DFT results

| compound | symmetry | functional | incompressibility [GPa] | lab value |
|---|---|---|---|---|
| Cs4P2Se9 | C2/c | r2SCAN+rVV10 | 15 | - |
| Zr3Y4O12 | P-1 | r2SCAN | 171 | - |
| Ni2Ba3O6 | I4/mmm | r2SCAN | 104 | - |
| LaPd4Sn12 | Im-3 | PBEsol | 82 | - |
| Al6MoNb | P4/mmm | r2SCAN | 142 | - |
| Li2CuSb | F-43m | r2SCAN | 57 | - |
| Sn3GaSc2 | I41/amd | r2SCAN | 72 | - |
| Sc6N5 | C2/m | r2SCAN | 175 | - |
| Os2TaSc | Fm-3m | r2SCAN | 249 | - |
| Sc4GaS3 | Cmmm | r2SCAN | 92 | - |
| zircon-type VLuO4 | - | r2SCAN | 151 | bulk modulus 147 GPa (powder, high-pressure X-ray diffraction in methanol-ethanol) |
| Zr2Hf2O | P4/mmm | PBEsol | 143 | - |
| InMg2AgS4 | Pmn21 | r2SCAN | 59 | - |
| ZrMg2O4 | P4122 | r2SCAN | 144 | - |
| Al2AgSc | P4/mmm | r2SCAN | 93 | - |
| TaTi2C3 | Pnma | r2SCAN | 291 | - |
| AlGa2N3 | Cmc21 | r2SCAN | 202 | - |
| InGeS3 | P-31m | r2SCAN+rVV10 | 35 | - |
| Ga2InAu2 | P63/mmc | r2SCAN+rVV10 | 97 | - |
| Mg2SrAs2 | P-3m1 | r2SCAN | 52 | - |
| LaAu3Si2 | C2/m | r2SCAN | 97 | - |
| CeCsSiSe4 | P212121 | r2SCAN | 19 | - |
| Sr3Pd2Sn7 | Cmmm | r2SCAN | 56 | - |
| Sc2(CN2)3 | R-3c | r2SCAN | 88 | - |